DFT results

Task: estimate the GGA-PBEsol result for K1 Na1 O2 Tl2 (Cm, No. 8).
Answer: bulk modulus K 23 GPa

Task: estimate the r²SCAN result for cubic perovskite BaRuO3 (remark: doubtful).
Answer: density of states within about 0.2 eV of the Fermi energy 0.253 states/eV per atom and largest on-site spin moment 1.308 μ_B

Q: What does r2SCAN+SOC give for Al3 Ga1 N2 P2 (P3m1, No. 156)?
A: The mean atomic volume is 15.3 Å³ per atom.

Q: What does rVV10 give for Ca1 Sc1 Se2 (R-3m, No. 166)?
A: The density of states within about 0.2 eV of the Fermi energy is 0.536 states/eV per atom and the ⟨v_F⟩ is 4.233 10⁵ m/s.

Q: What does vdW-DF3-opt2 give for P8Se3S (Cm)?
A: The mean atomic volume is 20.7 Å³ per atom.

Q: What does r²SCAN give for Al3 Ni2 Pd1 (P4/mmm, No. 123)?
A: The c-axis resistivity–mean free path product is 9.923 10⁻¹⁶ Ω m².

Task: estimate the GFN1-xTB (tight binding) result for ordered AlP0.6As0.4 (Imm2, No. 44).
Answer: arithmetic mean of the Voigt and Reuss shear moduli 34.63 GPa, Hill-averaged Young's modulus 89.01 GPa, polycrystalline Poisson's ratio ν (Hill average) 0.285, empirically estimated Vickers hardness 5.230 GPa, polycrystalline longitudinal sound velocity 6.275 km/s and polycrystalline transverse sound velocity 3.440 km/s

Q: What does MS-B86bl give for Au5 Sn1 (C2, No. 5) (remark: doubtful: it includes the strain energy of another functional's geometry)?
A: The heat of formation is -0.07 eV/atom.
In experiments on Au5 Sn1 (ζ′, hcp, R32), the formation enthalpy is -34.8 kJ/mol.

Task: estimate the SOGGA11 result for Cd3 Hg1 S1 Te3 (P3m1, No. 156) ([11-20] axis strained by -1.5%, remaining dimensions unchanged) (remark: without LO-TO splitting).
Answer: maximum zone-center phonon frequency (no LO-TO splitting) 259 cm^-1

Q: What does HISS give for Cu2ZnSnSe4 (I-42m)?
A: The mean atomic volume is 23.1 Å³ per atom.
In the lab, it shows a volume of 22.93 Å³/atom (diffraction).

Q: What does GGA-PBEsol give for As1 Hf1 P1 Zr1 (P63mc, No. 186)?
A: The single-crystal elastic constant C33 is 247.1 GPa, the single-crystal elastic constant C44 is 134.8 GPa, the polycrystalline Poisson's ratio ν (Hill average) is 0.255, the polycrystalline longitudinal sound velocity is 5.503 km/s, the polycrystalline transverse sound velocity is 3.155 km/s and the Debye temperature from elastic wave velocities is 394.1 K.

Q: What does HSE06+BSE give for rock-salt SrO (Fm-3m) (+2.25% uniaxial strain along [001], other dimensions held)?
A: The E_b (lowest direct exciton) is 0.436 eV, the optical gap (lowest bright exciton) is 4.395 eV and the BSE refractive index at 589 nm is 2.072.
As measured, unstrained SrO (Fm-3m) has a refractive index of 1.87 (at 589.3 nm, 293 K).

Task: estimate the GGA-PBEsol result for Ba1 Cu2 O2 (I41/amd, No. 141) (+2.25% shear deformation between [001] and [100]) (remark: doubtful).
Answer: total (electronic + ionic) dielectric constant 16.3

Task: estimate the rVV10 result for Al1 H1 Se1 (P1, No. 1).
Answer: mean atomic volume 21.5 Å³ per atom

Q: What does GGA-PBEsol give for hcp V (P63/mmc)?
A: The frequency of the lowest Γ-point optical mode (negative values denote imaginary frequencies) is -130.4 cm^-1.

Task: estimate the HSE06 result for C4 V4 W1 (I4/m, No. 87).
Answer: heat of formation -0.54 eV/atom

Q: What does r²SCAN give for As1 Ga4 In2 N2 Sb3 (P1, No. 1)?
A: The calculated density is 5.990 g/cc, the mean distance to the closest neighbouring atom is 2.212 Å, the cell length a is 6.880 Å, the length of lattice vector b is 6.909 Å, the unit-cell edge length c is 6.922 Å and the average nearest-neighbor distance around Sb (CN = 4) is 2.674 Å.

Task: estimate the HSE06 result for Cd1 Se2 Te3 Zn4 (R3m, No. 160) (under uniaxial strain of +1% in the [1-100] direction).
Answer: avg. transverse strain ε_T -0.279 %

Q: What does r²SCAN give for N2 Y1 Zr1 (P4/mmm, No. 123)?
A: The cell length a is 3.343 Å, the unit-cell edge length c is 4.720 Å, the calculated density is 6.552 g/cc and the mean distance to the closest neighbouring atom is 2.360 Å.

Q: What does optPBE-vdW give for I1 O3 Rb1 (R3c, No. 161)?
A: The mean atomic volume is 19.1 Å³ per atom.
In experiments on I1 O3 Rb1 (Pm-3m), the volume is 18.47 Å³/atom (diffraction).

Task: estimate the GGA-PBEsol result for K2 Li1 Sb1 (R3m, No. 160) (remark: doubtful: two programs disagree under PBEsol).
Answer: polycrystalline longitudinal sound velocity 2.994 km/s, polycrystalline transverse sound velocity 1.808 km/s and Debye temperature from elastic wave velocities 187.0 K

Task: estimate the GGA-PBEsol result for Al3 Au1 Ge2 Y3 (P-62m, No. 189).
Answer: computed band-gap energy 0.00 eV

Q: What does LDA give for Ca4 Sc1 Se6 Y1 (C2/m, No. 12)?
A: The density of states within about 0.4 eV of the Fermi energy is 0.388 states/eV per atom and the alloy formation enthalpy from the Immm parent compounds Ca2ScSe3 and Ca2YSe3 is 0.633 meV atom⁻¹.

Task: estimate the TASK result for Ba2FeTaO6 (Fm-3m) (remark: not the ground state).
Answer: largest on-site spin moment 4.251 μ_B